Calculated properties

| compound | space group | system | functional | remark | result | experiment |
|---|---|---|---|---|---|---|
| monoclinic ordered PtS1.25Te0.75 | No. 6 | two-dimensional crystal, number of layers: 2 | HSE06+D3(BJ) | doubtful | calculated smallest direct gap 0.538 eV | - |
| (10-10)-oriented hexagonal Cs3AuO surface | No. 194 | film thickness 13.4 Å | HSE06 hybrid DFT | - | calculated smallest direct gap 2.443 eV | - |
| orthorhombic ordered GeSe0.5Te0.5 | No. 26 | two-dimensional crystal, number of layers: 2 | HSE12 | doubtful: the cells may differ in a second way, such as a distortion that only some of them made, so their differences needn't come from the stated change | calculated smallest direct gap 1.050 eV | - |
| (010)-oriented monoclinic MgZn2Se2Te surface | No. 8 | film thickness 6.2 Å | GLLB-SC | - | calculated smallest direct gap 3.824 eV | - |
| (010)-oriented monoclinic ordered Cd0.25Zn0.75S0.75Se0.25 surface | No. 8 | film thickness 3.9 Å | HSE06 hybrid DFT | - | calculated smallest direct gap 3.825 eV | - |
| monoclinic InGeS3 | No. 12 | two-dimensional crystal, number of layers: 1 | HISS | - | calculated smallest direct gap 2.374 eV | - |
| Ag2B2SSe3 | C2 | (100) surface, 13.5 Å film | PBEsol+D3(BJ) | - | calculated smallest direct gap 1.796 eV | - |
| (010)-oriented monoclinic ordered Sc0.5Ga0.5N surface | No. 8 | film thickness 5.1 Å | r2SCAN meta-GGA | - | calculated smallest direct gap 1.834 eV | - |
| Si2CSn | Fmm2 | (100) surface, 12.8 Å film | r2SCAN+SOC | - | calculated smallest direct gap 0.861 eV | - |
| monoclinic As2S2Se | No. 14 | - | HISS | - | calculated smallest direct gap 2.329 eV; hole mass (harmonic mean over directions) 0.828 m_e | - |
| (110)-oriented tetragonal ordered Mg0.5Zn0.5Se surface | No. 122 | film thickness 4.1 Å | r2SCAN meta-GGA | - | calculated smallest direct gap 3.306 eV | - |
| (010)-oriented monoclinic PbHfO3 surface | No. 11 | film thickness 6.9 Å | HSE06 hybrid DFT | - | calculated smallest direct gap 4.224 eV | bulk PbHfO3 (perovskite, Pbam): band gap = 3.4 eV (optical measurement) |
| monoclinic TeSe2 | No. 5 | - | SCAN+rVV10 | doubtful: it relaxed to a cell whose proportions differ from the given one's by over 8% | calculated smallest direct gap 0.765 eV | - |
| (11-20)-oriented trigonal ordered Cd0.5Hg0.5S surface | No. 156 | film thickness 4.1 Å | GGA-PBEsol | - | calculated smallest direct gap 1.814 eV | - |
| trigonal SiBiTe3 | No. 162 | two-dimensional crystal, number of layers: 1 | HSE06+D3 | - | calculated smallest direct gap 2.316 eV; hole mass (harmonic mean over directions) 0.766 m_e | bulk SiBiTe3 (R-3): band gap = 0.25 eV (infrared absorption edge) |
| (110)-oriented tetragonal IrCuO4 surface | No. 109 | film thickness 4.4 Å | HISS | doubtful | calculated smallest direct gap 0.286 eV | - |
| ordered Cd0.5Zn0.5S | - | (110)-cut slab, ~10 Å thick ({21-30} of the parent hexagonal lattice) | GGA-PBEsol | - | calculated smallest direct gap 1.656 eV | - |
| tetragonal ZrOTe | No. 129 | two-dimensional crystal, number of layers: 1 | GGA-PBEsol | - | calculated smallest direct gap 0.823 eV | - |
| (100)-oriented orthorhombic ordered Hg0.5Zn0.5Te surface | No. 33 | film thickness 3.8 Å | HSE06 hybrid DFT | - | calculated smallest direct gap 2.188 eV | - |
| RhAsTe | - | (001) film, about 12 Å thick, with Bi for the outermost As | r2SCAN meta-GGA | - | calculated smallest direct gap 0.354 eV | - |
| monoclinic Ba4Bi2S | No. 12 | - | HSE06 hybrid DFT | - | calculated smallest direct gap 0.815 eV; hole mass (harmonic mean over directions) 0.282 m_e | - |
| (001)-oriented monoclinic Cd3O2Cl2 surface | No. 14 | film thickness 6.0 Å | EV93 | - | calculated smallest direct gap 1.943 eV | - |
| tetragonal Rb2CaCl2I2 | No. 139 | - | r2SCAN+SOC | - | calculated smallest direct gap 4.490 eV | - |
| (11-20)-oriented rhombohedral ordered In0.75Ga0.25P0.25Sb0.75 surface | No. 160 | film thickness 11.1 Å | GGA-PBEsol | - | calculated smallest direct gap 0.616 eV | - |